{"formula": "ordered GaP0.8Sb0.2", "sg": "Imm2", "case": "under biaxial strain of -0.5% in the (100) plane", "xc": "mBEEF", "average in-plane stress (σ_xx + σ_yy)/2 (tensile > 0) [GPa]": -0.909}
{"formula": "Cu8Ag", "sg": "I4/mmm", "case": "+2.4% biaxial strain in (001), no Poisson relaxation", "xc": "PET-OMAD-S (machine-learned potential)", "lowest optical phonon frequency at Γ (imaginary shown as negative) [1/cm]": 57.23}
{"formula": "PbSi4C4Sn", "sg": "P3m1", "case": "on the lattice of GeSi4C4Sn", "xc": "HSE06", "computed electronic band gap [eV]": 0.00}
{"formula": "Ta3ZnB8", "sg": "P6/mmm", "case": "lattice fixed to that of MgTa3B8", "xc": "HSE06", "DOS within ~0.4 eV of E_F [states/eV per atom]": 0.196}
{"formula": "Pd3Au", "sg": "Pmm2", "xc": "LDA", "cell volume per atom [Å³/atom]": 14.8}
{"formula": "trigonal elemental selenium", "case": "pressure: 2 GPa", "xc": "HSE06+D3(BJ)", "computed minimum direct band gap [eV]": 1.338, "measured": "Se (P3221) at ambient pressure: smallest direct gap = 1.95 eV (at an unstated temperature)"}
{"formula": "MgCsH2F", "sg": "P4/mmm", "xc": "RPA@r2SCAN", "formation energy from the elements [eV atom⁻¹]": -1.34}
{"formula": "CsO3Cl", "sg": "R3m", "case": "lattice fixed to that of CsO3Br", "xc": "HSE06", "mean distance to the closest neighbouring atom [Å]": 1.839, "average nearest-neighbor distance at the 3-coordinate Cl site [Å]": 1.474}